Simulation summary

Compound & Symmetry & Case & Theory & Volume [Å³ per atom] & expt. \\
\hline
half-Heusler MgNiBi & - & 3 GPa & LDA & 18.6 & - \\
Li₂NbAsO₆ & R3 & uniaxial strain ε = +3% along [0001] & PET-OMat-S+D3(BJ) (machine-learned potential) & 10.6 & - \\
L12 PdCu₃ & Pm-3m & biaxial ε∥ = -1%, (001) plane & PBEsol & 12.1 & unstrained PdCu3 (Pm-3m): volume 12.56 Å³/atom (diffraction) \\
orthorhombic BiFeO₃ & - & - & MACE-MPA-0 (machine-learned potential) & 12.5 & BiFeO3 (R3c): volume 12.36 Å³/atom (296 K, diffraction) \\
HfSnO₄ & Cmmm & - & PBE & 12.7 & - \\
Zn₆Se₅Te & P3m1 & - & LDA & 22.5 & - \\
W₂MoGe₂Si₄ & Cm & uniaxial strain ε = -4.5% along [010] & PBEsol & 13.5 & - \\
MgCoV₂O₇ & C2 & - & PBE+U & 14.0 & - \\